First-principles data

Crystal; Space group; System; Method; Result; expt.
Pt4AuSn; P21/m; -; r2SCAN; "lattice parameter a 4.846 Å; lattice parameter b 5.808 Å; lattice parameter c 6.984 Å"; -
tetragonal Al₅Ni₂Zr; I4/mmm; -; r2SCAN; "lattice parameter a 3.997 Å; lattice parameter c 14.49 Å"; a = 4.023 Å (tetragonal)
rhombohedral GaCdSbS; R3m; point defect Pb_{Ga}, 1 in every 7 substituted; r2SCAN; "lattice parameter a 4.293 Å; lattice parameter c 21.04 Å; mean dopant–neighbour distance over the 4 closest atoms 2.847 Å; per-atom volume change ΔV/V0 3.150 %"; -
trigonal FeCaTeO₆; P312; -; r2SCAN; "lattice parameter a 5.095 Å; lattice parameter c 5.040 Å"; -
orthorhombic SnReMo₂S₈; Imm2; -; r2SCAN+rVV10; "lattice parameter a 3.224 Å; lattice parameter b 24.47 Å; lattice parameter c 5.815 Å"; -
orthorhombic PdPtMg₃; Cmcm; -; r2SCAN; "lattice parameter a 4.574 Å; lattice parameter b 15.95 Å; lattice parameter c 4.571 Å; ρ 7.457 g cm⁻³; average nearest-neighbor distance 2.697 Å; minimum interatomic distance 2.676 Å"; -
orthorhombic TaTlSe₃; Pnma; -; HSE06; "lattice parameter a 9.819 Å; lattice parameter b 3.656 Å; lattice parameter c 15.17 Å; ρ 7.591 g cm⁻³; average nearest-neighbor distance 2.615 Å; minimum interatomic distance 2.369 Å"; a = 9.554, b = 3.624, c = 14.727 Å (on the paper's own axes)
Ru3Ir; P-6m2; -; r2SCAN; "lattice parameter a 2.712 Å; lattice parameter c 8.582 Å; ρ 15.05 g cm⁻³; average nearest-neighbor distance 2.639 Å; minimum interatomic distance 2.621 Å"; -